DFT results

With PBE+D3, we obtain for AlI3 (aluminum triiodide) (P21/c) an energy of formation of -0.6 eV per atom. In experiments on it, the formation enthalpy is -310.2 kJ/mol (298 K).
With revTPSS, we obtain for Ti4O7 (tetratitanium heptaoxide) (P-1) an energy of formation of -3.0 eV per atom. Experiment gives it a formation enthalpy of -3389.6 kJ/mol (298 K).
Calculations on pyrite-type cobalt diselenide with OFR2 yield an energy of formation of -0.4 eV per atom. In the lab, it shows a formation enthalpy of -105.5 kJ/mol (298.15 K, selected mean of calorimetric and electrochemical cell values).
Calculations on Bi2Cl8Hg3S2 (C2/m) with vdW-DF-cx yield an energy of formation of -0.8 eV per atom.
With DFT (PBE), we obtain for RbSe2Tb (R-3m) an energy of formation of -1.7 eV per atom.
With revTPSS, we obtain for Ba4O10Ru3 (Cmce) an energy of formation of -2.0 eV per atom.
With MS2, we obtain for yuanjiangite (AuSn) an energy of formation of -0.2 eV per atom. In experiments on it, the formation enthalpy is -30.5 kJ/mol, or -0.158 eV/atom (hexagonal, 298 K).
With r2SCAN meta-GGA, we obtain for rock-salt SrTe (Fm-3m) an energy of formation of -2.0 eV per atom.
Calculations on SnNb2O6 (C2/c) with r2SCAN0 yield an energy of formation of -2.6 eV per atom.
Calculations on SmAlO3 (samarium orthoaluminate) (Pnma) with LAK yield an energy of formation of -3.6 eV per atom. In the lab, it shows a formation enthalpy of -1790 kJ/mol (perovskite, 298 K).
Calculations on lanthanum orthoferrite (LaFeO3) with HSEsol yield an energy of formation of -2.8 eV per atom. When LaFeO3 (Pnma) is measured, the formation enthalpy is -1374 kJ/mol (298 K).
With BEEF-vdW, we obtain for Ruddlesden–Popper Sr3Ti2O7 (I4/mmm) an energy of formation of -3.1 eV per atom.
With BEEF-vdW, we obtain for TmIn3 (Pm-3m) an energy of formation of -0.3 eV per atom.
With HSE06 hybrid DFT, we obtain for EuK2Se5Si (P21/c) an energy of formation of -1.2 eV per atom.
With LAK, we obtain for delafossite CuGaO2 (R-3m) an energy of formation of -1.6 eV per atom.
With vdW-DF2, we obtain for L12 YPd3 (Pm-3m) an energy of formation of -0.9 eV per atom. Experiment gives it a formation enthalpy of -0.8188 eV/atom (direct synthesis calorimetry).
With revPBE+D3, we obtain for K2WO4 (potassium wolframate) (C2/m) an energy of formation of -2.2 eV per atom. As measured, it has a formation enthalpy of -2.341 eV/atom.
With MACE-MPA-0 (a learned potential that was trained on PBE), at its own relaxed structure and not DFT's, we obtain for D022 Pd3Ta (I4/mmm) an energy of formation of -0.5 eV per atom. In the lab, it shows a formation enthalpy of -144.4 kJ/mol (direct synthesis calorimetry at 1473 K).
Calculations on Bi12O20Ti (I23) with r2SCAN+rVV10, corrected for spin-orbit coupling yield an energy of formation of -1.4 eV per atom.
With revPBE+D3, we obtain for farringtonite tribasic magnesium phosphate (P21/c) an energy of formation of -2.6 eV per atom. Measurements on it find a formation enthalpy of -3780 kJ/mol (powder, 298 K, tabulated thermochemical value).
Calculations on LiMgO4V (Cmcm) with r2SCAN+rVV10 yield an energy of formation of -2.8 eV per atom.
Calculations on cristobalite-like boron orthophosphate with rev-vdW-DF2 yield an energy of formation of -2.4 eV per atom.
Calculations on α-Al2O3 (R-3c) with optB86b-vdW yield an energy of formation of -3.2 eV per atom. Measurements on it find a formation enthalpy of -1675.7 kJ/mol (rhombohedral, 298 K).
Calculations on Fe2P (diiron phosphide) (P-62m) with PBE+D3 yield an energy of formation of -0.6 eV per atom. When Fe2P (P-62m) is measured, the formation enthalpy is -39 kcal/mol, or -0.564 eV/atom (298 K).